Calculated properties

According to AM05, Nb5Ga3 (I4/mcm) has a formation energy of -0.38 eV per atom. Experiment gives Nb5Ga3 (I4/mcm) a formation enthalpy of -212 kJ/mol (powder, high-temperature direct synthesis calorimetry).

At the GLLB-SC level, BiGeRbS$_4$ (P2$_1$/c) (using the r2SCAN-rVV10 relaxed structure) shows a calculated least direct gap of 3.38 eV.

According to revPBE+D3, YAH (yttrium orthoaluminate) has a volume of 11.8 Å³ per atom. In the lab, YAlO3 (P63/mmc) shows a volume of 12.34 Å³/atom (diffraction).

According to SCAN, Cs$_2$CuNbSe$_4$ (Fddd) has a lattice constant a of 5.761 Å, a lattice constant b of 14.706 Å and a lattice constant c of 25.681 Å. Experiment gives it a = 5.804, b = 14.486, c = 25.418 Å (293 K, diffraction, on the paper's own axes).

At the r2SCAN level, Ir$_3$La (R$\bar{3}$m) shows a volume of 18.6 Å³ per atom.

At the LAK level, NaTl-type InLi shows a lattice constant a of 6.977 Å. As measured, it has a = 6.8 Å (B32).

According to HSE06, rock-salt CrN (Fm-3m) has a highest phonon at Γ with LO-TO splitting of 701 cm⁻¹ and a LO phonon at Γ of 701 cm⁻¹.

According to vdW-DF2, gadolinium orthoferrite (Pnma) has a formation energy of -2.69 eV per atom. In experiments on it, the formation enthalpy is -1370 kJ/mol (compiled experimental thermochemistry).

At the vdW-DF3-opt2 level, rhombohedral LaAlO3 (R-3c) shows a bulk modulus of 192 GPa. In the lab, LaAlO3 (R-3c) shows a bulk modulus of 190 GPa.

According to rVV10, kagome Fe$_3$Sn$_2$ has a lattice constant a of 5.356 Å and a lattice constant c of 19.932 Å. When it is measured, a = 5.344, c = 19.845 Å (rhombohedral).

According to r2SCAN, boron carbide (Cm) has an electronic permittivity of 6.77.

At the vdW-DF-cx level, fcc calcium (Fm$\bar{3}$m) shows an elastic constant C33 of 22.3 GPa, an elastic constant C44 of 13.2 GPa and an elastic constant C66 of 13.2 GPa. In the lab, Ca (Fm-3m) shows a C44 of 16.3 GPa (fcc, single crystal, 295 K).

According to r2SCAN0, ErPdSb (F$\bar{4}$3m) (remark: 4f levels left out) has a calculated least direct gap of 1.94 eV.

At the MS2 level, SrBi2O6 (P-31m) shows a volume of 16.1 Å³ per atom. In experiments on it, the volume is 15.77 Å³/atom (diffraction).

According to BEEF-vdW, ReSi (P213) has a volume of 13.8 Å³ per atom. As measured, it has a volume of 13.61 Å³/atom (diffraction).

At the PBEsol level, rocksalt dysprosium arsenide shows a lattice constant a of 5.732 Å. When DyAs (Fm-3m) is measured, a = 5.789 Å (NaCl structure).